compound, symmetry, observed, theory, remark, result
orthorhombic silver iron sulfide (AgFeS2), Pmc2_1, -, r²SCAN+rVV10, -, site magnetic moment (max.) 3.36 μ_B; saturation magnetic polarisation J_s 0.00 T; energy by which FM order is favored over the best competing order -501.2 meV per magnetic atom
triclinic K7Ni2O8, P1, -, r2SCAN meta-GGA, the magnetic order is undecided, site magnetic moment (max.) 2.05 μ_B; saturation magnetic polarisation J_s 0.00 T; Fermi-level spin polarization magnitude 0.0 %; energy by which FM order is favored over the best competing order -2 meV per magnetic atom
orthorhombic NiIrF7, Imma, -, r²SCAN+U, -, site magnetic moment (max.) 1.71 μ_B; saturation magnetic polarisation J_s 0.00 T; energy by which FM order is favored over the best competing order -12 meV per magnetic atom
CoMnVO5, C2/c, -, r²SCAN+U, the magnetic order is undecided, site magnetic moment (max.) 3.41 μ_B; saturation magnetic polarisation J_s 0.85 T; energy by which FM order is favored over the best competing order 0.5 meV per magnetic atom
rhombohedral Y4Ag4O9, R3m, -, r2SCAN meta-GGA, -, site magnetic moment (max.) 0.63 μ_B; saturation magnetic polarisation J_s 0.00 T; energy by which FM order is favored over the best competing order -93 meV per magnetic atom
Ca4Mn3O9, Imm2, -, r²SCAN+U, -, site magnetic moment (max.) 4.04 μ_B; saturation magnetic polarisation J_s 0.00 T; energy by which FM order is favored over the best competing order -104 meV per magnetic atom
monoclinic CoMn7O12, C2/c, -, r²SCAN+U, -, site magnetic moment (max.) 3.41 μ_B; saturation magnetic polarisation J_s 1.67 T; energy by which FM order is favored over the best competing order 1 meV per magnetic atom
NaGd3As2S2, R-3m, -, r²SCAN+rVV10, the magnetic order is undecided, site magnetic moment (max.) 7.03 μ_B; saturation magnetic polarisation J_s 0.42 T; energy by which FM order is favored over the best competing order -7 meV per magnetic atom
tetragonal La2MoO5, I4/m, -, DFT (PBE), -, site magnetic moment (max.) 0.29 μ_B; saturation magnetic polarisation J_s 0.00 T; energy by which FM order is favored over the best competing order -22 meV per magnetic atom
trigonal MnBe2P2, P-3m1, -, r²SCAN+rVV10, -, site magnetic moment (max.) 4.24 μ_B; saturation magnetic polarisation J_s 0.00 T; Fermi-level spin polarization magnitude 0.0 %; energy by which FM order is favored over the best competing order -58 meV per magnetic atom
Na3Gd2Ir2O8, P2, -, r2SCAN meta-GGA, -, site magnetic moment (max.) 6.82 μ_B; saturation magnetic polarisation J_s 0.06 T
Cs2RbCrO4, P21, -, r²SCAN+U, the magnetic order is undecided, site magnetic moment (max.) 0.78 μ_B; saturation magnetic polarisation J_s 0.07 T; energy by which FM order is favored over the best competing order 0.0 meV per magnetic atom
CsMnF4, R-3, "CsMnF4 (P4/n): ordered moment = 4 μB (for Mn, 2.2 K, neutron powder diffraction)", r²SCAN+U+rVV10, -, site magnetic moment (max.) 3.22 μ_B; saturation magnetic polarisation J_s 0.44 T; energy by which FM order is favored over the best competing order 8.1 meV per magnetic atom
rhombohedral Rb2CuMnCl6, R-3m, -, r²SCAN+U+rVV10, -, site magnetic moment (max.) 4.34 μ_B; saturation magnetic polarisation J_s 0.20 T; Fermi-level spin polarization magnitude 100 %; energy by which FM order is favored over the best competing order 19 meV per magnetic atom
trigonal YMnI, P-3m1, -, r²SCAN+rVV10, -, site magnetic moment (max.) 3.17 μ_B; saturation magnetic polarisation J_s 0.00 T; Fermi-level spin polarization magnitude 0.0 %; energy by which FM order is favored over the best competing order -463 meV per magnetic atom
Lu2NpSc2Pt5, Cmcm, -, r2SCAN meta-GGA, -, site magnetic moment (max.) 3.58 μ_B; Fermi-level spin polarization magnitude 9 %
monoclinic Sr2GeTcO6, P2/c, -, r2SCAN meta-GGA, -, site magnetic moment (max.) 1.45 μ_B; saturation magnetic polarisation J_s 0.00 T; energy by which FM order is favored over the best competing order -333 meV per magnetic atom
BaGd2F8, C2/m, -, r2SCAN meta-GGA, the magnetic order is undecided, site magnetic moment (max.) 6.87 μ_B; saturation magnetic polarisation J_s 0.00 T; energy by which FM order is favored over the best competing order 0.0 meV per magnetic atom
1T-Gd2CCl2, P-3m1, -, r²SCAN+rVV10, the magnetic order is undecided, site magnetic moment (max.) 6.96 μ_B; saturation magnetic polarisation J_s 0.00 T; energy by which FM order is favored over the best competing order 0.0 meV per magnetic atom
triclinic Ni2Mn3O8, P-1, -, DFT (PBE), -, site magnetic moment (max.) 2.32 μ_B; saturation magnetic polarisation J_s 0.46 T; energy by which FM order is favored over the best competing order -147 meV per magnetic atom
orthorhombic titanium(III) oxyfluoride (TiOF), Pca2_1, -, r²SCAN+U, the magnetic order is undecided, site magnetic moment (max.) 0.73 μ_B; saturation magnetic polarisation J_s 0.37 T; energy by which FM order is favored over the best competing order 0.0 meV per magnetic atom
VO2, P21/c, -, r2SCAN meta-GGA, -, site magnetic moment (max.) 0.80 μ_B; saturation magnetic polarisation J_s 0.35 T; energy by which FM order is favored over the best competing order 17 meV per magnetic atom
Mn6FeIr3, I41md, -, r2SCAN meta-GGA, -, site magnetic moment (max.) 3.76 μ_B; saturation magnetic polarisation J_s 0.00 T; Fermi-level spin polarization magnitude 0.0 %; energy by which FM order is favored over the best competing order -330 meV per magnetic atom
Ti2FeCu2, I4/mmm, -, DFT (PBEsol), the magnetic order is undecided, site magnetic moment (max.) 0.74 μ_B; saturation magnetic polarisation J_s 0.05 T; Fermi-level spin polarization magnitude 14 %; energy by which FM order is favored over the best competing order 1 meV per magnetic atom
orthorhombic FeHfO3, Cmcm, -, r²SCAN+U, -, site magnetic moment (max.) 3.38 μ_B; saturation magnetic polarisation J_s 0.00 T; energy by which FM order is favored over the best competing order -21 meV per magnetic atom
monoclinic Ag7ZrF15, Cm, -, r2SCAN meta-GGA, -, site magnetic moment (max.) 0.52 μ_B; saturation magnetic polarisation J_s 0.00 T
rhombohedral VReCl6, R3, -, r²SCAN+rVV10, -, site magnetic moment (max.) 2.23 μ_B; saturation magnetic polarisation J_s 0.00 T; energy by which FM order is favored over the best competing order -123.4 meV per magnetic atom
cubic quadruple perovskite CaMn7O12, -, -, r²SCAN+U, -, site magnetic moment (max.) 3.45 μ_B; saturation magnetic polarisation J_s 1.56 T; Fermi-level spin polarization magnitude 100 %; energy by which FM order is favored over the best competing order 49 meV per magnetic atom
MnAuIn, F-43m, -, r2SCAN meta-GGA, the magnetic order is undecided, site magnetic moment (max.) 4.27 μ_B; saturation magnetic polarisation J_s 0.76 T; Fermi-level spin polarization magnitude 36 %; energy by which FM order is favored over the best competing order 1.9 meV per magnetic atom
orthorhombic Li2CoS2, I2_12_12_1, -, r2SCAN meta-GGA, -, site magnetic moment (max.) 2.30 μ_B; saturation magnetic polarisation J_s 0.00 T; energy by which FM order is favored over the best competing order -79 meV per magnetic atom
orthorhombic K2Mn3P3, Imm2, -, r2SCAN meta-GGA, the magnetic order is undecided, site magnetic moment (max.) 3.91 μ_B; saturation magnetic polarisation J_s 0.26 T; Fermi-level spin polarization magnitude 90 %; energy by which FM order is favored over the best competing order -330 meV per magnetic atom
tetragonal VWO4, I4_1md, -, r²SCAN+U, -, site magnetic moment (max.) 1.56 μ_B; saturation magnetic polarisation J_s 0.53 T; energy by which FM order is favored over the best competing order 8 meV per magnetic atom